DFT results

Ni$_4$TiGeO$_8$ (F$\bar{4}$3m) was studied in DFT (r2SCAN), where its largest atomic moment equals 1.63 μB, its magnetisation equals 0.00 T and its lead of parallel spins over the best other order equals -4 meV per magnetic atom.

The (201) surface of ThB4 (P4/mbm) was studied in DFT (r2SCAN), where its work function equals 3.2 eV.

Within r²SCAN+rVV10, the (0001) surface of Pb3Bi2Se6 (R-3m) is found to have a semilocal electron affinity of 5.01 eV and a semilocal ionisation energy of 5.63 eV.

Sr$_{15}$BiGe$_{16}$O$_{48}$ (I4mm) was studied in DFT (r2SCAN), where its volume equals 11 Å³ per atom.

Li$_5$GaGe$_2$O$_8$ (Pc) was studied in DFT (r2SCAN), where its bulk modulus equals 82 GPa.

The (11$\bar{2}$0) face of rhombohedral Ba$_2$BiSbO$_6$ was studied in DFT (r2SCAN), where its surface energy equals 0.7 J/m².

Zr$_3$Ga$_3$C$_5$ (P6$_3$/mmc) was studied in DFT-PBEsol, where its bulk modulus equals 194 GPa.

orthorhombic germanium monosulfide was studied in DFT (r2SCAN), where its electronic permittivity by r2SCAN equals 10.62. As measured, it has an electronic permittivity of 14.8 (along c).

The (101) face of Li$_2$BaSiS$_4$ (I$\bar{4}$2m) was studied in DFT (r2SCAN), where its surface energy equals 0.6 J/m².

Within HSE06+D3, ordered In$_{0.875}$Ga$_{0.125}$Sb (F$\bar{4}$3m) is found to have a computed band gap with spin-orbit coupling of 0.20 eV, a density of 5.87 g/cm³ and an energy above competing phases of 9 meV/atom.

LaNiB$_3$O$_7$ (Cmme) was studied in r²SCANh, where its volume equals 9 Å³ per atom.

Co$_5$Al$_6$ (P$\bar{3}$m1) was studied in DFT (r2SCAN), where its volume equals 12 Å³ per atom.

Within DFT (r2SCAN), TaCo$_2$Al$_5$ (I4/mmm) is found to have a root-mean-square Fermi velocity of 3.62 10⁵ m/s, a plasma frequency along a of 1.74 eV, a plasma frequency along b of 1.74 eV and a plasma frequency along c of 2.00 eV.

Cd16Be7SnO24 (Pm) was studied in r²SCANh, where its net magnetic moment equals 0.0 μB per atom.

HfCoPt$_2$ (P4/mmm) was studied in DFT (r2SCAN), where its formation energy equals -0.9 eV per atom.

Within DFT (r2SCAN), Tb$_2$Ta$_3$Si$_4$ (P2$_1$/c) is found to have a mean energy of a set of vacancies of 2.83 eV.